- EuTa2O6 [P4/mmm], -2.4% (001) biaxial strain: DFT (PBE) lattice constant a 3.872 Å, lattice constant c 8.134 Å, density 8.305 g/cm³, mean distance to the nearest neighbour 2.048 Å, shortest distance from O to its first shell of neighbours 1.926 Å, longest distance from O to its first shell of neighbours 2.141 Å
- Ge: PBE0 calculated smallest direct gap 1.284 eV
- TaNbV2O10 [Pm], uniaxially strained by +2% along [010], zero transverse strain: DFT (PBE) hole mass (harmonic mean over directions) 2.534 m_e, energy relative to the unstrained cell 4.091 meV/atom, uniaxial stress, positive in tension 5.237 GPa
- SrTiO3 [Amm2], -0.8% uniaxial strain along [100]: DFT (LDA) (remark: doubtful: the cell may not be fully relaxed) mean electronic relative permittivity 6.162; vs experiment: unstrained SrTiO3 (cubic perovskite, Pm-3m): electronic permittivity 5.1 (single crystal, ellipsometry)
- Ta2NbCrV2C4 [Pm], using the Ta2HfNbV2C4 cell parameters: DFT (PBE) mean distance to the nearest neighbour 2.116 Å, mean distance from the Cr site to its 3 nearest neighbours 2.011 Å
- Ga5PAs2Sb2 [Cm]: PBEsol0 calculated smallest direct gap 1.276 eV
- AlCu [P6_3/mmc]: DFT (PBE) volume 13.7 Å³/atom; vs experiment: AlCu (C2/m): volume 14.03 Å³/atom (diffraction)
- TiBiRu2O6 [R3]: rSCAN (remark: doubtful: it includes the strain energy of another functional's geometry) formation energy -1.53 eV/atom
- AlVC2 [P3m1]: AM05 calculated band gap 0.00 eV
- Sr2HfMnO6 [P4/mmm], +2.4% (001) biaxial strain: PET-OMat-S (machine-learned potential) (remark: not the ground state) energy relative to the unstrained cell 14.41 meV/atom, mean in-plane stress, positive in tension 6.995 GPa
- HfTaSSe3, sheet: DFT (r2SCAN) (remark: doubtful) work function 5.03 eV
- Cd2Zr2P3Cl3 [C2/m], using the Cd2Ti2P3Cl3 cell parameters: PBE+D3(BJ) mean electron effective mass 0.67 m_e